DFT results

Crystal  Symmetry  Case  Theory  Remark  Result  lab value
monoclinic TaMo2CN2  Cm  (100) in-plane biaxial strain of -1.6%  GGA-PBEsol  -  calculated band gap E_g 0.00 eV  -
orthorhombic Ga2PSb  Ima2  -  GGA-PBE  -  ρ 4.808 g/cm3; mean NN distance 2.472 Å; a-axis lattice constant 8.292 Å; lattice parameter b 8.306 Å; unit-cell edge length c 11.72 Å  -
hexagonal BAs  P63/mmc  -  GGA-PBEsol  -  ρ 5.846 g/cm3; mean NN distance 2.302 Å; a-axis lattice constant 3.206 Å; unit-cell edge length c 5.472 Å; smallest separation between any boron atom and another atom 2.302 Å  BAs (F-43m): density 5.22 g/cm³
B11 ZrAg  P4/nmm  -  r2SCAN+SOC  -  volume 20.0 Å^3/atom  volume 19.85 Å³/atom (diffraction)
C  -  isolated sheet, biaxially strained in plane by +3%  GGA-PBE  doubtful  electron work function 4.70 eV  -
cubic GaNi3  Pm-3m  -  GGA-PBE  -  density of electronic states g(E) within roughly 0.2 eV on either side of the Fermi level 0.901 states/eV per atom; ⟨v_F⟩ 2.389 10⁵ m/s; spin polarization around the Fermi energy -40.24 %; maximum site-projected spin moment 0.266 μ_B  -
monoclinic YZr2Ni3Al3  Cm  -  GGA-PBE  -  volume 16.8 Å^3/atom  -
trigonal RuNi7Si4  P-3m1  -  PET-OMat-S (machine-learned potential)  without LO-TO splitting  maximum zone-center phonon frequency (no LO-TO splitting) 393 cm-1  -
monoclinic InGa3O6  Cm  [001] axis strained by -3%, remaining dimensions unchanged  PET-OMat-S (machine-learned potential)  -  elastic strain energy 8.675 meV/atom; uniaxial stress (tension positive) -7.749 GPa  -
Cs2AgGaCl6  P-3m1  +1.6% uniaxial strain along [0001]  SCAN  doubtful  m_h* (harmonic average over directions) 4.886 m0  -
cubic Li3SrScTe4  P-43m  -  GGA-PBE  -  m_h* (harmonic average over directions) 0.804 m0; G_Hill 6.70 GPa; Young's modulus (Voigt–Reuss–Hill average) 18.65 GPa; stiffness matrix element C11 40.24 GPa; stiffness matrix element C12 22.79 GPa  -
trigonal SbBN2  P-3m1  -  LDA  doubtful  m_e* 0.88 m0  -
cubic GeTiO4  F-43m  (001) in-plane biaxial strain of -4.5%  rigid-ion Morse (force field)  -  volume 21.4 Å^3/atom  -
Ta2O5  Pmm2  +1% biaxial strain in the (001) plane  RPBE  -  m_e* 0.56 m0  -
orthorhombic ZrTiSiGe  Pmm2  -3% [100] uniaxial strain  GGA-PBEsol  -  density of electronic states g(E) within roughly 0.2 eV on either side of the Fermi level 0.530 states/eV per atom; ⟨v_F⟩ 3.756 10⁵ m/s; elastic strain energy 6.790 meV/atom; uniaxial stress (tension positive) -3.983 GPa  -
trigonal AlGa3N4  P3m1  -1.5% [11-20] uniaxial strain  r²SCAN  -  lowest Γ-point phonon frequency excluding acoustic modes (imaginary reported as negative) 109.5 cm-1  -